wurtzite GaAs [P63mc], -1.5% biaxial strain in the (11-20) plane
functional: LDA
computed direct gap E_g,dir: 0.496 eV
experimental value: unstrained GaAs (zincblende, F-43m): band gap = 1.43 eV

rock-salt BaO [Fm-3m], +0.8% uniaxial strain along [001]
functional: DSH
computed direct gap E_g,dir: 4.599 eV
experimental value: unstrained BaO (NaCl type, Fm-3m): smallest direct gap = 3.98 eV (single crystal, 2 K, direct gap at X point)

tetragonal ZnSnAs2 [P-4m2]
functional: HSE06
computed direct gap E_g,dir: 0.509 eV
experimental value: ZnSnAs2 (I-42d): band gap = 0.7 eV

β-GaS [P63/mmc], uniaxial strain ∥ [11-20]: +3%, transverse dimensions constant
functional: DD-PBE0
computed direct gap E_g,dir: 2.521 eV
experimental value: unstrained GaS (P63/mmc): smallest direct gap = 3.05 eV

orthorhombic MgCdHgTe3 [Imm2]
functional: HSE06
computed direct gap E_g,dir: 1.396 eV

trigonal Cd8S7Se [P3m1]
functional: HSE12+SOC
computed direct gap E_g,dir: 1.891 eV

stannite-type Cu2CdSiTe4, under biaxial strain of +3% in the (110) plane, other dimensions fixed
functional: GW (G0W0 from HSE06)
computed direct gap E_g,dir: 0.985 eV

orthorhombic InTe [Fmm2]
functional: HSE06+D3(BJ)
computed direct gap E_g,dir: 1.073 eV
experimental value: InTe (tetragonal TlSe-type, I4/mcm): band gap = 0.4 eV (77 K, scanning tunnelling spectroscopy)